First-principles data

Formula, Symmetry, Theory, DOS near EF (about ±0.2 eV) [states/eV per atom], Spin polarisation near the Fermi level [%], max. atomic spin moment ms [Bohr magnetons], observed
CoPt, "Pm3̄m, no. 221", LAK, 0.741, -69.33, 2.314, "CoPt (P4/mmm): ordered moment = 1.7 μB (for Co, on a powder)"